DFT results

Compound, Symmetry, Case, Functional, Remark, net magnetization [Bohr magnetons per atom], lab value
cubic Co₂FeSi, Fm3̄m, -, HSEsol, -, 1.5, saturation moment per atom = 1.468 μB
trigonal MnS₂, P3̄m1, -, LDA (VWN), -, 0.9, -
tetragonal MgCeSn, I4/mmm, -, PBEsol, -, 0.3, -
gamma′-Fe4N, Pm-3m, -, HSE06, -, 2.3, "saturation moment per atom = 1.78 μB (cubic, low temperature)"
tetragonal Fe₂Pd₃Au, P4/mmm, -, r2SCAN+SOC, -, 1.2, -
orthorhombic Ca₂Rh₃, Immm, -, BEEF-vdW, -, 0.2, -
tetragonal MnIr₃, P4/mmm, "+2.25% biaxial strain in the (110) plane, other dimensions held", WC, not the ground state, 0.0, -
tetragonal Rb₂CrCl₄, I4/mmm, -, HSE06, -, 0.6, -
Cr2S3, R-3c, -, HSE06, -, 1.2, -
tetragonal Ba₂CuAuO₄, P4/mmm, -1% biaxial strain in the (100) plane, r²SCAN, -, 0.1, -
monoclinic NaLa₂RuO₆, C2/m, -, LAK, not the ground state, 0.3, -
cubic Co₃PtN, Pm3̄m, +1% biaxial strain in the (001) plane, vdW-DF-cx, -, 1.0, -
LiNi7, Fm-3m, -, PBEsol, -, 0.5, -
tetragonal WMn₂Pt, P4/mmm, -, PBEsol, -, 0.5, -
trigonal ZrV₂S₃Se₃, P3m1, -, r²SCAN, -, 0.2, -
tetragonal TaV₃CN₃, P4mm, on the lattice of TaNb3CN3, LDA, -, 0.2, -